DFT results

According to MACE-MPA-0 (machine-learned potential), Pb₂SnZr₃O₉ (space group No. 123) has a volume of 14.8 Å³/atom. At the PET-OMat-S (machine-learned potential) level, B2Al3As4Sb (space group Imm2) shows a volume of 20.6 Å³/atom. At the r²SCAN level, Hg₃ZnTe₄ (space group No. 7) shows a volume of 33.7 Å³/atom. According to GGA-PBEsol, PbZrPI (space group No. 160) has a volume of 28.0 Å³/atom. According to r2SCAN+D3(BJ), Sb₂Se₂Te (space group No. 166) has a volume of 28.8 Å³/atom. In the lab, Sb2Se2Te (R3m) shows a volume of 28.79 Å³/atom (diffraction). According to r²SCAN, Pd₄CuAgSn₂ (space group No. 129) (at p = 16 GPa) has a volume of 14.8 Å³/atom. At the LDA level, C₁₁H₆ClO₃P (space group No. 2) (at p = 4.5 GPa) shows a volume of 8.7 Å³/atom. When C11H6ClO3P (P-1) at ambient pressure is measured, the volume is 11.48 Å³/atom (143 K, diffraction). At the r²SCAN level, Ag₇Ni₃ (space group No. 12) shows a volume of 15.2 Å³/atom. At the HSE06+D3 level, C₁₈H₁₀Cl₂O₂S₂ (space group No. 2) shows a volume of 11.5 Å³/atom. Measurements on C18H10Cl2O2S2 (P-1) find a volume of 11.20 Å³/atom (130 K, diffraction). According to SevenNet-0 (machine-learned potential), HHgOF (space group No. 31) has a volume of 12.9 Å³/atom. As measured, HHgOF (P212121) has a volume of 12.59 Å³/atom (diffraction). According to MACE-MPA-0 (machine-learned potential), AuIn (space group No. 11) has a volume of 21.9 Å³/atom. At the GGA-PBEsol level, Nb₁₂O₂₉ (space group No. 12) ((100) plane strained biaxially by +1.6%) shows a volume of 14.2 Å³/atom. When unstrained Nb12O29 (C2/m) is measured, the volume is 13.96 Å³/atom (diffraction). At the SOGGA11 level, AuCuS (space group Cmcm) shows a volume of 18.8 Å³/atom. According to rev-vdW-DF2, In₂Al₂Se₃Te (space group No. 6) has a volume of 28.8 Å³/atom. According to SevenNet-l3i5 (machine-learned potential), InAl3NSb3 (space group R3m) has a volume of 26.4 Å³/atom. According to r²SCAN, In8C4S2TeSe (space group Imm2) has a volume of 18.0 Å³/atom. At the MACE-MPA-0 (machine-learned potential) level, CoNiGeSi (space group No. 6) ((001) plane strained biaxially by +0.5%) shows a volume of 12.6 Å³/atom. At the optPBE-vdW level, Mn5Fe4Pd (space group P4/mmm) shows a volume of 12.0 Å³/atom. At the PET-OMat-S (machine-learned potential) level, Fe4Co2PdNi3 (space group Amm2) shows a volume of 11.7 Å³/atom. At the PET-OMAD-S (machine-learned potential) level, Al₃B₃Sb₄As₂ (space group No. 156) shows a volume of 21.4 Å³/atom. According to HISS, C14 TiCr2 (space group P63/mmc) has a volume of 12.8 Å³/atom. In experiments on TiCr2 (P63/mmc), the volume is 14.05 Å³/atom (diffraction). According to BEEF-vdW, InSb₅Te₉ (space group No. 156) has a volume of 34.7 Å³/atom. At the GGA-PBEsol level, In₂Al₂P₃Sb (space group No. 8) shows a volume of 24.6 Å³/atom. According to GGA-PBEsol, W3Ru2Ni (space group P4/mmm) has a volume of 14.0 Å³/atom.